DFT results

| Compound | Space group | System | Theory | Result | experiment |
|---|---|---|---|---|---|
| GaIn2Te2S2 | Pm, monoclinic | - | DFT (r2SCAN) | computed band gap 0.0 eV | - |
| LiCl | P63mc | - | GW (G0W0 from LDA) | computed smallest direct gap 8.809 eV | LiCl (Fm-3m): band gap = 9.4 eV |
| AgInO | P-42m, tetragonal | - | DFT (r2SCAN) | density of states within about 0.4 eV of the Fermi level 0.187 states/eV per atom | - |
| HfZrFe2Si2 | P-62m | - | DFT (PBE) | energy of formation -0.7 eV per atom | - |
| tetragonal HfO2 | - | - | DFT (PBEsol) | energy relative to the fluorite structure -23.00 meV/atom | - |
| FeYSi | P4/nmm, tetragonal | - | DFT (PBEsol) | energy of formation -0.7 eV per atom | - |
| TiSiO4 | P2 | +1.5% biaxial strain in the (100) plane | DFT (PBEsol) | volume 16 Å³ per atom | - |
| α-Sn | Fd-3m, cubic | under 1.5 GPa pressure | DFT (LDA) | lattice constant a 6.410 Å; density 5.986 g/cm³; mean distance to the nearest neighbour 2.776 Å; shortest distance from Sn to its first shell of neighbours 2.776 Å; longest distance from Sn to its first shell of neighbours 2.776 Å; change in volume -3.039 % | Sn (alpha, Fd-3m) at ambient pressure: a = 6.489 Å; Sn (grey tin, Fd-3m) at ambient pressure: density = 5.75 g/cm³ (293 K) |